Simulation summary

With HSE06, we obtain for CsHgNO3Cl2 (space group P63/mmc) (-0.5% biaxial strain in the (10-10) plane) a calculated VBM–CBM gap of 4.67 eV. Experiment gives unstrained CsHgNO3Cl2 (P63/mmc) a band gap of 3.1 eV.

With WC, we obtain for MgZnHfO<sub>4</sub> (space group Imma, no. 74) a calculated VBM–CBM gap of 3.35 eV.

Calculations on Mn<sub>3</sub>Sn (space group Pm-3n, no. 223) (lattice fixed to that of V<sub>3</sub>Sn) with HSE06 yield a calculated VBM–CBM gap of 0.00 eV. When unstrained Mn3Sn (P63/mmc) is measured, the band gap is 0 eV (a metal, no gap).

Calculations on C<sub>8</sub>H<sub>4</sub>N<sub>2</sub>S<sub>2</sub> (space group P2<sub>1</sub>/c, no. 14) (at 3 GPa) with M08-SO yield a calculated VBM–CBM gap of 5.98 eV.

Calculations on Ca<sub>2</sub>PtRhSi<sub>2</sub> (space group P2<sub>1</sub>/m, no. 11) with HSE06 yield a calculated VBM–CBM gap of 0.00 eV.

With OFR2, we obtain for Zn2HfSiO6 (space group R3) a calculated VBM–CBM gap of 3.55 eV.

Calculations on rhombohedral AlBi2Se4 (space group R-3m) with rVV10 yield a calculated VBM–CBM gap of 0.00 eV.

Calculations on ordered In<sub>0.25</sub>Al<sub>0.75</sub>As (space group Cmmm, no. 65) with PBEsol yield a calculated VBM–CBM gap of 0.00 eV.